Computed values

The S_Br defect (2-fold site) in Rb2NaScBr6 [I4/m] (1 in 30) was studied in revM06, where its calculated HOMO-LUMO gap equals 3.339 eV, its net magnetic moment of the simulation cell (spin only) equals 1 Bohr magnetons and its maximum atom-resolved spin moment equals 0.509 Bohr magnetons. The neutral Zn_Sr defect in SrZn2InGa [I4mm] (25-atom cell, from the pure elements) was studied in r2SCAN+SOC (remark: doubtful: it includes the strain energy of another functional's geometry), where its energy of formation equals 3.15 eV. Within HSE06, the Si_P defect in a sheet of CrPO5 (1 in 4) (remark: doubtful: differences from other cells or methods may come from unequal k-meshes, smearings or other settings) is found to have a calculated widest band gap in the vicinity of the Fermi level of 0.823 eV, a calculated HOMO-LUMO gap of 0.670 eV and a maximum atom-resolved spin moment of 0.912 Bohr magnetons. ZnCN2 [I-42d] was studied in r2SCAN+D3(BJ), where its V/N equals 12.8 Å³/atom. Experimentally, it has a volume of 13.16 Å³/atom (293 K, diffraction).